According to HSE06+D3, Sn2GeS6 in #162 has a calculated direct band gap of 2.34 eV, a density of 4.44 g/cm3 and a decomposition energy (negative if stable) of 47 meV/atom. According to linear response in r2SCAN, LiMgB3 in #166 (spin-orbit: if heavy) has a total EPC strength of 0.64. Experimentally, SiF4 (I-43m) has a density of 2.18 g/cm³. According to optB86b-vdW, SiF4 (silicon tetrafluoride) in #139 has a density of 3.13 g/cm3 and a decomposition energy (negative if stable) of 167 meV/atom. According to r2SCAN, Ni2Ga2Al in P-3m1 has an rms group velocity of electrons at the Fermi energy of 8.01 10⁵ m/s, an a-axis plasma energy ħω_p of 5.81 eV, an unscreened plasma frequency along b of 5.81 eV and a Drude plasma frequency for E ∥ c of 4.96 eV. According to HSE06, Zr7TiNb8O24N8 in #1 has a cell volume per atom of 10.7 Å3/atom. At the HSE06 level, HgCd2ZnSe4 in #31 shows a calculated direct band gap of 1.28 eV. According to HSE06, Na2SnS3 in #12 has a calculated direct band gap of 2.71 eV. At the r2SCAN level, a Zr2N(1 1 0) slab in #136 shows a work function Φ of 3.32 eV. According to HSE06, Na2LaAg(BO3)2 in P21/c has a cell volume per atom of 13.6 Å3/atom. According to PBEsol+DMFT at 600 K with no U on the anions, paramagnetic, at long wavelengths, CrVO4-type iron vanadate has a static electronic refractive index (DFT+DMFT) of 2.28. According to r2SCAN+U, Ge2V2O7 in #15 has a modulus of rigidity of 44 GPa and a modulus of elasticity in tension of 116 GPa. At the anisotropic Eliashberg theory in r2SCAN level, ScNb4C4N in #156 shows a superconducting transition temperature from anisotropic Eliashberg theory in r2SCAN, including any correction for spin-orbit coupling of 17.2 K. Measurements on NbON (P21/c) find a band gap of 2.1 eV (film). According to HSE06, β-niobium oxynitride has a calculated VBM–CBM gap of 2.82 eV. According to HSE06, YBi3Te6 in #166 has a calculated VBM–CBM gap of 1.33 eV. According to r2SCAN+rVV10, CdSnSe3 in #20 has a density of 5.26 g/cm3 and a crystal binding energy relative to isolated atoms of 3.10 eV atom⁻¹. According to r2SCAN+rVV10, Sc2HfSe6 in #162 has a formation energy of -1.46 eV atom⁻¹. At the derived from AMSET without the carriers' screening of phonons (r2SCAN's bands fitted to HSE06's, with spin-orbit coupling), and from the phonons' Boltzmann equation (r2SCAN) level, Sn3O4 (tritin tetroxide) in #135 (temperature: 300) shows a peak p-type ZT at 900 K with the lattice thermal conductivity scaled from 300 K of 0.17. According to r2SCAN+U, Cs4KBaNi6O12 in #2 has a maximum local moment m_max of 1.62 μB, a μ_0M_s of 0.00 T and a ferromagnetic stabilization energy relative to the lowest competing magnetic order of -18 meV per magnetic atom. At the r2SCAN level, Cu3GaSe4 in Pmn21 shows a modulus of rigidity of 20 GPa and a modulus of elasticity in tension of 56 GPa. At the r2SCAN+rVV10 level, Ag4S5 in #156 (no spin) shows a density of 5.43 g/cm3, a crystal binding energy relative to isolated atoms of 2.87 eV atom⁻¹ and a N(EF) of 0.993 per eV per atom. According to r2SCAN+rVV10, PtSb2Te5 in R-3m has a cell volume per atom of 30.2 Å3/atom. According to r2SCAN, ScZr2N3 in #58 has a magnetization M of 0.00 μ_B/atom. At the r2SCAN, with independent particles level, Pr4W8Si8C3 in #123 shows an imaginary part of the film's refractive index at 365 nm of 2.67 and a film n at 365 nm of 3.13. According to Boltzmann equation in the hybrid HSE06, with Rh's mass set to 27, RhBO3 in R-3c (temperature: 300, mass of: Rh, mass: 27.0) has an average κL at 300 K (HSE06 BTE, one element's mass modified) of 84.87 W m⁻¹ K⁻¹, a phonon thermal conductivity κph in the best heat-conducting direction at 300 K from HSE06 Boltzmann transport, with the mass of one atomic species altered of 85.80 W m⁻¹ K⁻¹, a lattice thermal conductivity along the least conductive direction at 300 K (BTE, HSE06, atomic mass of one element changed) of 84.41 W m⁻¹ K⁻¹, a HSE06 BTE anisotropy factor of κ_lat (max/min over directions) at T = 300 K with the mass of one atomic species changed of 1.02, a mean lattice thermal conductivity κl at 300 K from HSE06 Boltzmann transport, with all elements monoisotopic and one assigned a different mass of 86.63 W m⁻¹ K⁻¹ and a mean frequency-normalised phonon broadening at 300 K from HSE06 Boltzmann transport with one element's atomic mass artificially changed of 0.30 %.